Calculated properties

DFT-HSE06 predicts that AlHgCsF₆ in #149 has a density of 4.508 g/cm³, a mean distance to the nearest neighbour of 2.010 Å, a lattice constant a of 5.688 Å, a lattice constant c of 6.238 Å and a mean distance from the Al site to its 6 nearest neighbours of 1.822 Å.
r2SCAN+rVV10 gives CrBiI₆ in #5 a density of 5.425 g/cm³, a mean distance to the nearest neighbour of 2.793 Å, a lattice constant a of 7.296 Å, a lattice constant b of 12.67 Å, a lattice constant c of 7.180 Å and a β of the conventional cell of 109.4 °.
DFT-r2SCAN gives Mo₈Ni₂Ta in #12 a density of 10.74 g/cm³, a mean distance to the nearest neighbour of 2.624 Å, a lattice constant a of 12.82 Å, a lattice constant b of 4.408 Å, a lattice constant c of 6.868 Å and a β of the conventional cell of 121.9 °.
DFT-HSE06 predicts that Zn2SiS4 in I-42d has a density of 3.343 g/cm³, a mean distance to the nearest neighbour of 2.186 Å, a lattice constant a of 8.469 Å, a lattice constant c of 7.953 Å and a mean distance from the S site to its first shell of neighbours of 2.129 Å.
DFT-r2SCAN gives Pt₆HfGe₆ in #191 a density of 13.62 g/cm³, a mean distance to the nearest neighbour of 2.570 Å, a lattice constant a of 5.625 Å, a lattice constant c of 7.939 Å and a mean distance from the Pt site to its 10 nearest neighbours of 2.731 Å.
DFT-PBEsol gives Ni₄Ir in #139 a density of 12.61 g/cm³, a mean distance to the nearest neighbour of 2.464 Å, a lattice constant a of 2.573 Å, a lattice constant c of 16.99 Å and a mean distance from the Ir site to its 12 nearest neighbours of 2.561 Å.
DFT-r2SCAN gives ReMn2Ga in Fm-3m a density of 12.43 g/cm³, a mean distance to the nearest neighbour of 2.513 Å, a lattice constant a of 5.804 Å and a mean distance from the Re site to its 8 nearest neighbours of 2.513 Å.
In experiments on Sr2Co3O3S2 (Pbam), a = 7.503, b = 9.795, c = 3.99 Å (orthorhombic Pbam, new structure type, single crystal, 300 K, x-ray diffraction, on the paper's own axes). DFT-PBEsol gives Sr2Co3O3S2 in Pbam (remark: not the ground state) a density of 5.711 g/cm³, a mean distance to the nearest neighbour of 2.156 Å, a lattice constant a of 7.159 Å, a lattice constant b of 9.891 Å, a lattice constant c of 3.811 Å and a mean distance from the Co site to its first shell of neighbours of 1.970 Å.
DFT-r2SCAN gives V3Co in Pm-3n (-1% biaxial strain in the (110) plane) a density of 7.240 g/cm³, a mean distance to the nearest neighbour of 2.362 Å, a shortest distance from V to its first shell of neighbours of 2.285 Å, a longest distance from V to its first shell of neighbours of 2.834 Å and a strain normal to the (110) plane of 0.803 %.
rev-vdW-DF2 predicts that Pt₃CrS₈ in #12 has a density of 6.978 g/cm³, a mean distance to the nearest neighbour of 2.384 Å, a lattice constant a of 9.763 Å, a lattice constant b of 7.094 Å, a lattice constant c of 7.835 Å and a β of the conventional cell of 128.4 °.
DFT-r2SCAN gives Ag₄Mo in #87 a density of 10.04 g/cm³, a mean distance to the nearest neighbour of 2.902 Å, a lattice constant a of 6.535 Å, a lattice constant c of 4.086 Å and a mean distance from the Ag site to its 12 nearest neighbours of 2.912 Å.
DFT-r2SCAN gives Hf3Zr3PtSb2 in P-62m a density of 10.66 g/cm³, a mean distance to the nearest neighbour of 2.854 Å, a lattice constant a of 7.791 Å, a lattice constant c of 3.697 Å and a mean distance from the Pt site to its 6 nearest neighbours of 2.679 Å.
DFT-r2SCAN gives BiZnP in #156 a density of 7.900 g/cm³, a mean distance to the nearest neighbour of 2.603 Å, a lattice constant a of 3.845 Å, a lattice constant c of 5.012 Å and a mean distance from the Bi site to its 6 nearest neighbours of 2.990 Å.
DFT-r2SCAN gives Sn₂CdMgO₄ in #65 a density of 6.471 g/cm³, a mean distance to the nearest neighbour of 2.270 Å, a lattice constant a of 6.700 Å, a lattice constant b of 9.908 Å, a lattice constant c of 3.387 Å and a mean distance from the Sn site to its 6 nearest neighbours of 2.438 Å.
DFT-PBEsol predicts that Si₅Se₅S in #8 has a density of 4.362 g/cm³, a mean distance to the nearest neighbour of 2.481 Å, a lattice constant a of 6.411 Å, a lattice constant b of 11.02 Å, a lattice constant c of 6.493 Å and a β of the conventional cell of 109.7 °.
DFT-r2SCAN gives CaCd in Pnma a density of 4.247 g/cm³, a mean distance to the nearest neighbour of 3.133 Å, a lattice constant a of 7.657 Å, a lattice constant b of 4.914 Å, a lattice constant c of 6.338 Å and a mean distance from the Cd site to its 2 nearest neighbours of 3.023 Å.
r2SCAN+rVV10 gives NbHf₄Se₅Te₅ in #156 a density of 7.457 g/cm³, a mean distance to the nearest neighbour of 2.724 Å, a lattice constant a of 3.807 Å, a lattice constant c of 32.64 Å and a mean distance from the Nb site to its 6 nearest neighbours of 2.744 Å.
DFT-PBEsol predicts that CoMnCl₃I in #1 (remark: not the ground state) has a density of 3.233 g/cm³, a mean distance to the nearest neighbour of 2.302 Å, a lattice constant a of 5.759 Å, a lattice constant b of 5.982 Å, a lattice constant c of 6.471 Å and a mean distance from the Mn site to its 4 nearest neighbours of 2.431 Å.
In experiments on BiNbO4 (phase not stated), the density is 7.297 g/cm³ (from XRD lattice parameters). DFT-HSE06 predicts that BiNbO4 in P2/c has a density of 7.704 g/cm³, a mean distance to the nearest neighbour of 1.987 Å, a lattice constant a of 5.243 Å, a lattice constant b of 5.640 Å, a lattice constant c of 5.365 Å and a β of the conventional cell of 96.17 °.
DFT-r2SCAN gives K₃O₄F in #139 a density of 2.414 g/cm³, a mean distance to the nearest neighbour of 1.970 Å, a lattice constant a of 3.826 Å, a lattice constant c of 18.82 Å and a mean distance from the K site to its first shell of neighbours of 2.762 Å.
DFT-PBEsol predicts that HfSi5N8 in F-43m has a density of 5.590 g/cm³, a mean distance to the nearest neighbour of 1.859 Å, a lattice constant a of 8.001 Å and a mean distance from the Hf site to its 4 nearest neighbours of 1.963 Å.
DFT-r2SCAN predicts that Al₃Ir₄Ti in #123 has a density of 13.39 g/cm³, a mean distance to the nearest neighbour of 2.628 Å, a lattice constant a of 5.843 Å, a lattice constant c of 3.261 Å and a mean distance from the Ir site to its 8 nearest neighbours of 2.632 Å.
DFT-r2SCAN predicts that RhCdBr₆ in #148 has a density of 5.368 g/cm³, a mean distance to the nearest neighbour of 2.525 Å, a lattice constant a of 6.517 Å, a lattice constant c of 17.53 Å and a mean distance from the Br site to its first shell of neighbours of 2.485 Å.
DFT-r2SCAN predicts that Ga5N2P2As in F222 has a density of 5.120 g/cm³ and a mean distance to the nearest neighbour of 2.187 Å.